Crystal & Symmetry & Case & Functional & Remark & Result & lab value \\
\hline
SnSi4Ge2C & Cm, No. 8 & ε_biax = -3% in the (001) plane & LDA & - & V/N 18 Å³/atom & - \\
K2NiBr5 & I4mm, No. 107 & - & PBEsol & - & density ρ 3.637 g/cm3; average nearest-neighbor distance ⟨dNN⟩ 2.629 angstrom; lattice parameter a 7.409 angstrom; c lattice constant 8.922 angstrom; avg. NN distance at the K site (10 neighbors) 3.509 angstrom & - \\
InGaAl2N4 & P3m1 & - & HISS & - & calculated band gap Eg 3.1 eV & - \\
ZnPt2In & Pmm2 & -0.5% biaxial strain in the (010) plane & r2SCAN & without LO-TO splitting & highest Γ-point phonon frequency 191 cm^-1 & - \\
YVOSe2 & C2/m, No. 12 & - & LDA & - & density of states within about 0.2 eV of the Fermi energy 0.820 states/eV per atom; spin polarisation of the electronic states near the Fermi level 96.94 %; largest on-site spin moment 1.833 μB & - \\
wurtzite BeO & P63mc, No. 186 & ε_biax = -1% in the (10-10) plane & r2SCAN+D3(BJ) & - & V/N 7 Å³/atom & unstrained BeO (P63mc): volume = 6.90 Å³/atom (diffraction) \\
Ga3AlP2As2 & P3m1 & +2.4% uniaxial strain along [1-100] & optB88-vdW & - & E_strain 4.515 meV atom⁻¹; uniaxial stress (tension positive) 2.789 GPa & - \\
brownmillerite-type Sr2In2O5 & - & [001] axis strained uniaxially by +1% & r2SCAN & - & V/N 16 Å³/atom & unstrained Sr2In2O5 (Ima2): volume = 15.46 Å³/atom (diffraction) \\
TaAlSi & Fdd2, No. 43 & - & SOGGA & - & V/N 15 Å³/atom & - \\
ZnTe & P-3m1 & - & PBE0 & - & calculated smallest direct gap 2.328 eV & ZnTe (sphalerite, F-43m): band gap = 2.25 eV (at Γ) \\
NbRuAl & Cmcm, No. 63 & using the ZrRuAl cell parameters & PBEsol+DMFT & - & largest local d moment surviving at long times in the paramagnet 0.110 μB; maximum short-time (τ = 0) d-shell moment 1.717 μB; ratio of the quasiparticle effective mass to the band mass 1.117 & - \\
GaSn2 & C2/m, No. 12 & - & PET-OMat-S (machine-learned potential) & - & V/N 25 Å³/atom & - \\
Mn3Ga2Al & Cmmm, No. 65 & +3% shear deformation between [010] and [001] & HSE06 & - & density of states within about 0.2 eV of the Fermi energy 0.352 states/eV per atom; spin polarisation of the electronic states near the Fermi level -19.39 %; largest on-site spin moment 4.270 μB & - \\
zincblende BeS & F-43m, No. 216 & [001] axis strained uniaxially by -1% & r2SCAN & - & E_strain 0.595 meV atom⁻¹; uniaxial stress (tension positive) -1.254 GPa & - \\
MgLi2SiTe4 & I-42m & +2% uniaxial strain along [100] & LDA & - & V/N 29 Å³/atom & - \\
MnIr2Al3 & P4/mmm, No. 123 & - & AM05 & - & net magnetic moment μ 0.3 Bohr magnetons per atom & - \\